Within HSE06, As₄CdMgSn₂ (I4̄, no. 82) is found to have a theoretical least direct gap of 0.84 eV. Within r2SCAN, the (201̄) surface plane of Co₅Ir₃ (C2/c, no. 15) is found to have a surface energy of 2.2 J/m2. calcite-type BGaO₃ (R3̄c, no. 167) was studied in r2SCAN, where its formation energy equals -2.3 eV/atom. Within r2SCAN+rVV10, KO₄Tc (P2₁/c, no. 14) is found to have a shear modulus of 6 GPa and a Young's modulus of 17 GPa. Ba₂BrP₇ (P2₁/m, no. 11) was studied in r2SCAN, where its volume equals 26 Å³/atom. GaInS₂Se (Cmc2₁, no. 36) was studied in HSE06+D3, where its formation energy equals -0.7 eV/atom. LuMo6S8 (R-3) was studied in r2SCAN, where its formation energy equals -1.0 eV/atom. CaGeN (P4/nmm, no. 129) was studied in r2SCAN, where its density equals 4.42 g/cm³, its energy above competing phases equals 33 meV/atom, its cohesive energy equals 4.36 eV/atom and its states at Fermi level equals 0.17 per eV per atom. Within G0W0@HSE06 with spin-orbit coupling, Sb₈Te₃ (R3̄m, no. 166) is found to have an inversion energy by G0W0 (negative if inverted) of -1.05 eV and a margin of the class by G0W0 of 0.57 eV. Within the relaxation of a second structure type (r2SCAN+rVV10), zinc-blende GaSb (F-43m) is found to have a theoretical functional's gap in the rock-salt form of 0.00 eV. NaInO2 (R-3m) was studied in HSE06, where its theoretical least direct gap equals 3.74 eV. Experiment gives it a band gap of 3.85 eV (powder, diffuse reflectance). ScAlCO (R-3m) was studied in r2SCAN, where its formation energy equals -1.9 eV/atom. CuIn3P2S2 (P-4m2) was studied in the RPA on the bulk modulus (on r2SCAN's orbitals), where its bulk modulus by the RPA equals 79 GPa. Within r2SCAN+rVV10, In₂MgS₄ (Fd3̄m, no. 227) is found to have a formation energy of -1.1 eV/atom. hexagonal Ge₂Sb₂Te₅ was studied in r2SCAN+rVV10, where its bulk modulus equals 33 GPa. As measured, it has a bulk modulus of 44 GPa (trigonal, Birch-Murnaghan fit). B₂CrNb₂ (P4/mbm, no. 127) was studied in r2SCAN (remark: the magnetic order is undecided), where its net magnetic moment equals 0.0 μB/atom. Within r2SCAN, CaTe (Pm-3m) is found to have a volume of 30 Å³/atom. As measured, CaTe (Fm-3m) has a volume of 31.93 Å³/atom (diffraction). The (210) surface plane of O₈Sr₆Zr (Fm3̄m, no. 225) was studied in r2SCAN, where its surface energy equals 1.1 J/m2. The (100) surface plane of L10 GaMn (P4/mmm, no. 123) was studied in r2SCAN, where its surface energy equals 1.5 J/m2. Within r2SCAN+rVV10, GeTe₂ (I4̄2d, no. 122) is found to have a net magnetic moment of 0.0 μB/atom. Within r2SCAN+rVV10, the (0001) surface plane of BiInTe (P3m1, no. 156) is found to have a surface energy of 0.1 J/m2. Within r2SCAN+U, CrF₆MnNa (P321, no. 150) (remark: the magnetic order is undecided) is found to have a net magnetic moment of 0.7 μB/atom. Measurements on CrF6MnNa (phase not stated) find a saturation moment per atom of 0.67 μB (4.2 K). Within r2SCAN+rVV10, LaSiTe₃ (P2₁/c, no. 14) is found to have a volume of 32 Å³/atom. AlAs₂Ni₇ (I4/mmm, no. 139) was studied in r2SCAN+DMFT at 600 K with a fixed double counting, paramagnetic, where its paramagnet's gap by DMFT equals 0.0 eV, its mass enhancement by DMFT equals 1.33, its electronic heat capacity coefficient γ by DMFT, per formula unit equals 11.4 mJ/(mol K²), its largest instantaneous local moment along one axis by DMFT equals 0.98 μB and its paramagnet's largest lasting local moment along one axis by DMFT equals 0.06 μB. Within r2SCAN, Y3Rh4Ge13 (Pm-3n) is found to have a density of 7.48 g/cm³, an energy above competing phases of 75 meV/atom, a cohesive energy of 4.75 eV/atom and a states at Fermi level of 0.27 per eV per atom. Within r2SCAN, the (011) surface of LaYO3 (Ibca) is found to have a surface energy of 1.1 J/m2. Within derived from r2SCAN and from the RPA on formation and cohesion (on r2SCAN's orbitals), CaAg2Ge2 (I4/mmm) is found to have an excess of the RPA's formation energy over the functional's of 0.082 eV per atom. The (100) surface plane of orthorhombic S₂Si (Ibam, no. 72) was studied in r2SCAN, where its surface energy equals 0.0 J/m2. O₆Pb₂TiZr (I4mm, no. 107) was studied in an optimally tuned hybrid (PBE-based), where its tuned share of exact exchange at short range equals 19.5 % and its spread of the Wannier function that it's tuned on equals 1.86 Å². zincblende AsIn (type: rock salt) was studied in the relaxation of a second structure type (r2SCAN), where its change of volume to the rock-salt form equals -19.4 % and its theoretical change of the functional's gap to the rock-salt form equals -0.08 eV. Within r2SCAN, the (023) surface plane of MgMo₂O₅ (Cmcm, no. 63) is found to have a surface energy of 0.7 J/m2. Within PBEsol, Al₂CS (I4̄2d, no. 122) (compare: mixture) is found to have a volume in PBEsol of 15.18 Å³ per atom and a formation energy in PBEsol of -0.561 eV per atom.